crystal; symmetry; system; functional; remark; result; expt.
Hf4GaC2; Cmcm; -; r2SCAN meta-GGA; -; "elongation of the Wulff polyhedron 1.02; flatness of the equilibrium crystal shape 1.05; relative area of the most exposed facet family in the Wulff construction 48 %; weighted surface energy γ̄ (Wulff shape) 2.11 J/m²; ΔE_f (5 nm particle) -0.556 eV atom⁻¹; sphericity Ψ of the equilibrium particle shape 0.90"; -
CuGa2PN4; Pmn21; -; DD-r2SCANH with spin-orbit coupling; -; DD-r²SCANH E_g(min. direct) − E_g(fundamental) 0.25 eV; -
rock-salt MnO(100) surface; -; -; r2SCAN meta-GGA; on (100), next to Mn; final-state energy for NH3 dissociation onto adjacent sites (r2SCAN) 0.90 eV; -
La2CoO4(105) surface; I4/mmm; -; r2SCAN meta-GGA; -; surface energy per unit area 0.89 J/m²; -
YCuC; P4_2/mmc; spin-restricted; r2SCAN meta-GGA; -; "ρ 5.76 g/cm^3; cohesive energy E_c 5.48 eV atom⁻¹; electronic DOS g(E_F) 0.133 per eV per atom"; -
TiW2Al; Fm-3m; -; r2SCAN meta-GGA; -; "largest atom-resolved magnetic moment 0.19 μ_B; volume magnetization μ_0M 0.09 T; modulus of the electron spin polarization P(E_F) 9 %"; -
Ni3Pt13Cu2; Cmmm; -; r2SCAN meta-GGA; the magnetic order is undecided; magnetic moment per atom 0.30 Bohr magnetons per atom; -
CsPr3Ru6Ir2Si6Sb2; P-4m2; -; r2SCAN meta-GGA; -; "ρ 8.08 g/cm^3; formation energy ΔE_cp relative to the most competing phases 50 meV atom⁻¹; electronic DOS g(E_F) 0.40 per eV per atom"; -
LaC9(001) surface; R-3m; -; r2SCAN+D4; -; WF 3.72 eV; -
MgZn3Te4; P-43m; -; HSE06 hybrid DFT; -; theoretical smallest direct band-gap energy E_g,dir 2.37 eV; MgZn3Te4 (alloy, F-43m): band gap = 2.4 eV (UV-vis-NIR transmittance)
Sr7Sn10As12; P2/m; -; r2SCAN+rVV10; -; magnetic moment per atom 0.00 Bohr magnetons per atom; -
RaBa3O4(110) surface; Pm-3m; -; DFT-LDA; -; surface energy per unit area 0.58 J/m²; -
TiReN3(041) surface; Cmcm; -; r2SCAN meta-GGA; -; WF 4.04 eV; -
Ga2Si2O7; P-1; spin-restricted; HSE06 hybrid DFT; -; theoretical band gap 5.75 eV; -
Hf4Sb2N3; P-3m1; -; r2SCAN meta-GGA; -; mean atomic volume 16.7 Å³ per atom; -
Mg9Zn2O10(OH)F; P2/m; -; r2SCAN+rVV10; -; mean atomic volume 9.3 Å³ per atom; -
Ag2SiS3; Cmc21; -; HSE06 hybrid DFT; -; "theoretical smallest direct band-gap energy E_g,dir 2.82 eV; theoretical SOC-corrected band gap 2.31 eV"; -
Fe10Pd17Al3; C2; -; r2SCAN meta-GGA; -; "ρ 9.66 g/cm^3; formation energy ΔE_cp relative to the most competing phases 62 meV atom⁻¹; cohesive energy E_c 4.52 eV atom⁻¹; electronic DOS g(E_F) 0.55 per eV per atom"; -
ThZrO4(11-1) surface; P2_1; -; r2SCAN meta-GGA; -; surface energy per unit area 1.09 J/m²; -
Ca7La16Sn8GeO48; R3; -; HSE06 hybrid DFT; -; magnetic moment per atom 0.00 Bohr magnetons per atom; -
Y4GaZrS4(001) surface; I4/m; -; GGA-PBEsol; -; surface energy per unit area 0.81 J/m²; -
CoIr2Pd; R3m; -; r2SCAN meta-GGA; -; "largest atom-resolved magnetic moment 2.13 μ_B; volume magnetization μ_0M 0.00 T; modulus of the electron spin polarization P(E_F) 0.00 %; energy of the lowest non-ferromagnetic order relative to the ferromagnetic state -9 meV per magnetic atom"; -
YNbO4; I4_1/amd; -; r2SCAN meta-GGA; -; "modulus of rigidity 44 GPa; Young's modulus 120 GPa"; -
PbBi(010) surface; Cmcm; -; optB86b-vdW; -; surface energy per unit area 0.36 J/m²; -
Ba13Au14Sb14; P-3; -; r2SCAN meta-GGA; -; mean atomic volume 31.9 Å³ per atom; -
CsSc10Hf4S24; P2/m; -; r2SCAN+rVV10; -; B_0 25 GPa; -
MgCdS2; P4/mmm; -; r2SCAN+rVV10; -; theoretical band gap 0.71 eV; -
TaSbO4F2; P3_2; -; r2SCAN meta-GGA; -; formation enthalpy -2.50 eV atom⁻¹; -
Ba8Zn9Al2Si35; R3; -; r2SCAN meta-GGA; -; "formation energy ΔE_cp relative to the most competing phases 16 meV atom⁻¹; electronic DOS g(E_F) 0.27 per eV per atom"; -
NaGdZn6V16O48(100) surface; C2; -; r2SCAN meta-GGA; -; surface energy per unit area 0.67 J/m²; -
ordered Ge0.25Si0.75O2; P-4; -; HSE06 hybrid DFT; -; "theoretical smallest direct band-gap energy E_g,dir 7.02 eV; theoretical SOC-corrected band gap 7.01 eV"; -
Mg21Ti6O26; Fm-3m; neutral O vacancy; r2SCAN with the RPA's correction; -; O vacancy formation energy with RPA correction 7.10 eV; -